crystal & symmetry & system & measured & functional & atomic volume [Å^3/atom] \\
\hline
Ca6MoW3O18 & R3 & - & - & MACE-MPA-0 (machine-learned potential) & 15 \\
Cs2ZnSi & Cmcm & -3% biaxial strain in the (001) plane & - & PET-MAD-S 1.6 (machine-learned potential) & 36 \\
Zr4Pt4SnGeSi2 & Pm & -2.4% uniaxial strain along [001] & - & GGA-PBEsol & 19 \\
Ta$_5$TiGa$_2$C$_2$ & Amm2 & - & - & r²SCAN & 14 \\
GaIn$_4$As$_2$Sb$_3$ & I$\bar{4}$m2 & uniaxial strain ∥ [100]: +1% & - & MACE-MPA-0 (machine-learned potential) & 32 \\
RuAg$_2$O$_2$F$_4$ & C2/m & - & - & LDA & 14 \\
BaAgCuSb$_2$ & P4/nmm & - & - & PET-MAD-S 1.6 (machine-learned potential) & 25 \\
Mg$_2$Sn$_2$PAs$_3$ & Amm2 & - & - & MACE-MPA-0 (machine-learned potential) & 28 \\
NbAs & Cmcm & - & NbAs (I41md): volume 17.39 Å³/atom (diffraction) & SevenNet-0 (machine-learned potential) & 18 \\
YbGa$_2$Al$_2$ & I4/mmm & - & - & r²SCAN & 19 \\
NpFe$_2$ & Fd$\bar{3}$m & - & volume 15.19 Å³/atom (diffraction) & GGA-PBEsol & 13 \\
Pb$_3$SeTe$_2$ & I4/mmm & - & - & WC & 32 \\
In$_7$NP$_3$As$_3$ & R3m & - & - & GGA-PBEsol & 25 \\
V$_{10}$Ru & C2/m & biaxial ε$_∥$ = +1%, (001) plane & - & r²SCAN & 13 \\
Rh$_2$Li$_3$ & R$\bar{3}$m & under 4 GPa pressure & - & GGA-PBEsol & 14 \\
ordered Hf$_{0.5}$Ti$_{0.5}$Rh$_3$ & P4/mmm & biaxial ε$_∥$ = -2.4%, (001) plane & - & PET-MAD-S 1.6 (machine-learned potential) & 14 \\
Ba$_2$PtO$_2$F$_2$ & I4/mmm & biaxial ε$_∥$ = -3.6%, (110) plane & - & MACE-MPA-0 (machine-learned potential) & 17 \\
NbRuFeIn & F$\bar{4}$3m & - & - & BEEF-vdW & 16 \\
KSbTe$_2$ & R3m & - & - & PET-OMat-S (machine-learned potential) & 37 \\
Cu4Ag2Al9 & C2/m & +1.5% uniaxial strain along [010] & - & EAM (force field) & 16 \\
B4BiAsSb2 & Amm2 & -1.6% biaxial strain in the (001) plane & - & HSE & 17 \\
TiPt$_2$CoGe$_2$ & P$\bar{6}$m2 & - & - & PET-OMat-S (machine-learned potential) & 15 \\
RbKNaP & P6$_3$mc & - & - & LC-ωPBE & 31 \\
Ag$_2$NiAu & P4/mmm & under 1.5 GPa pressure & - & EAM (force field) & 15 \\